First-principles data

## HgScAu in Cmcm
MACE-MPA-0 (machine-learned potential) results
bulk modulus B: 85 GPa

## Al4In2As5Sb in No. 156
PET-MAD-S 1.6 (machine-learned potential) results
bulk modulus B: 61 GPa

## GaAl4P4Sb in R3m
PET-OMAD-S (machine-learned potential) results
bulk modulus B: 73 GPa

## Mn-Co-Ir compound Mn4CoIr3 in No. 139
DFT-PBEsol results
bulk modulus B: 239 GPa

## V2CrIr9 in P4/mmm
SevenNet-0 (machine-learned potential) results
bulk modulus B: 304 GPa

## lithium magnesium cadmium arsenide Li2MgCdAs2 in No. 115
DFT-r2SCAN results
bulk modulus B: 52 GPa

## Ba-Y-Pd compound BaYPd4 in No. 216
PET-OMAD-S (machine-learned potential) results
bulk modulus B: 103 GPa

## HfMnCoPt in Pmmm
DFT (LDA) results
bulk modulus B: 181 GPa

## Al2PtRh2IrMn2 in No. 115
SevenNet-0 (machine-learned potential) results
bulk modulus B: 207 GPa

## B2Al4P3Sb3 in P-4m2
PET-MAD-S 1.6+D3(BJ) (machine-learned potential) results
bulk modulus B: 78 GPa

## Cu4InSn2Sb in Pmm2
DFT-r2SCAN results
bulk modulus B: 82 GPa

## cesium ytterbium bromide CsYbBr3 in No. 221
WC results
bulk modulus B: 26 GPa

## Co-Pd-Fe compound Co4PdFe in No. 25
DFT-PBEsol results
bulk modulus B: 220 GPa

## Fe-Co-In compound Fe4CoIn2 in No. 166
MACE-MPA-0 (machine-learned potential) results
bulk modulus B: 137 GPa

## Y2Ge3Si2 in No. 12
PET-OMat-S (machine-learned potential) results
bulk modulus B: 70 GPa

## Zn2MgSeTe2 in No. 156
DFT-PBEsol results
bulk modulus B: 48 GPa

## Ce-Ir-Al-Sn compound CeIrAl4Sn2 in No. 123
PET-OMat-S (machine-learned potential) results
bulk modulus B: 75 GPa

## Pd-Zn-In compound PdZnIn4 in No. 123
PET-OMat-S (machine-learned potential) results
bulk modulus B: 46 GPa

## Ba-Pt-Cu-Al compound Ba2PtCuAl4 in No. 38
DFT-r2SCAN results
bulk modulus B: 54 GPa

## Mo3Te2S2 in No. 12
MACE-MPA-0 (machine-learned potential) results
bulk modulus B: 85 GPa

## Y-Au-Pb compound YAuPb in No. 194
DFT-HSE06 results
bulk modulus B: 74 GPa

## lithium zinc gallium sulfide LiZn2GaS4 in No. 121
MACE-MPA-0+D3(BJ) (machine-learned potential) results
bulk modulus B: 66 GPa

## Al4SiC4 in No. 186
DFT-r2SCAN results
bulk modulus B: 181 GPa
experimental value: bulk modulus = 182 GPa (powder, 295 K, energy-dispersive synchrotron X-ray diffraction to 6 GPa)

## PtAg3 in I4/mmm, on the lattice of PtZn3
DFT-HSE06 results
bulk modulus B: 293 GPa